Simulation summary

GaAl5N6 (gallium aluminum nitride) (#156), neutral Al vacancy (VAl) (site 4 of 5), 48 atoms per supercell
functional: PBEsol
total magnetic moment per cell: 2.998 μ_B
max. atomic spin moment ms: 0.457 μ_B

RuNiSi2 (P4/mmm), (110) surface, 6.2 Å film
functional: r2SCAN
electron work function: 4.78 eV

Ga2AsSb(11-20) surface (#156), slab thickness = 4.2 Å
functional: r2SCAN
computed energy band gap: 1.76 eV
experiment: bulk GaAs0.5Sb0.5 (alloy, F-43m): band gap 0.81 eV

intermetallic TiAl2 (#141)
functional: PBE
lattice parameter along the a axis: 3.966 Å
cell length c: 24.32 Å
crystallographic density Dx: 3.536 g/cm3
⟨dNN⟩: 2.735 Å
separation of the closest pair of atoms: 2.729 Å
experiment: a = 3.967, c = 24.297 Å, density 3.512 g/cm³ (X-ray density)

lithium metasilicate (#36)
functional: rigid-ion Morse (force field)
volume per atom: 10.0 Å³ per atom
experiment: volume 9.83 Å³/atom (298 K, diffraction)

Hf3CN2(001) surface (#71), slab thickness = 14.5 Å
functional: r2SCAN
electron work function: 2.80 eV

Ga5PAs4(11-20) surface (#160), slab thickness = 7.9 Å
functional: PBEsol
E_vac − E_CBM: 4.08 eV

Mg2CdC3N6 (C2/m)
functional: HSE06
remark: doubtful: it includes the strain energy of another functional's geometry
alloy formation enthalpy from the R-3m parent compounds MgCN2 and CdCN2: 6.100 meV/atom

CaAl2Si2 (calcium aluminum silicide) (#164), (0001) biaxial strain, ε∥ = +1%
functional: PBEsol
DOS within ~0.4 eV of EF: 0.155 states/eV per atom

rutile manganese(II) fluoride (#136), Ga-for-Mn substitution (GaMn), site fraction 1/8
functional: r2SCAN+rVV10
computed largest spacing between adjacent energy levels near the Fermi level: 1.053 eV
computed energy gap between occupied and unoccupied states: 0.138 eV
experiment: undoped MnF2 (rutile, P42/mnm): band gap 9.0 eV

β-silver telluride(001) surface (#14), slab thickness = 7.7 Å
functional: r2SCAN+D3(BJ)
VBM depth below vacuum: 4.63 eV

RuNbO4 (ruthenium niobium oxide) (#65)
functional: SevenNet-0 (machine-learned potential)
formation enthalpy: -1.81 eV per atom

low quartz (silica), (0001)-oriented surface, slab thickness = 10.9 Å
functional: PBEsol+D3
remark: doubtful: it includes the strain energy of another functional's geometry
specific surface energy: 2.41 J/m²
experiment: SiO2 (quartz, P3121): mean surface energy 0.78 J/m² (powder)

CsCl-type LiAg (#221)
functional: PET-OMat-S (machine-learned potential)
largest normal-mode wavenumber at the simulation cell's Brillouin-zone center: 325.3 cm^-1

In2PAs(110) surface (#122), slab thickness = 12.9 Å
functional: r2SCAN
specific surface energy: 0.65 J/m²

BiSbSeTe2 (C2/m), sheet, 2 layers
functional: PBE+D4
energy of cleavage: 0.44 J/m²